DFT results

| crystal | symmetry | functional | theoretical band gap [eV] | lab value |
|---|---|---|---|---|
| K2PtAt6 | P4/mnc | r2SCAN+rVV10 | 0.59 | - |
| BaTiSe3 | P63mc | HSE06 hybrid DFT | 0.08 | BaTiSe3 (P31c): band gap 0.2 eV (lowest absorption edge in polarised infrared transmission) |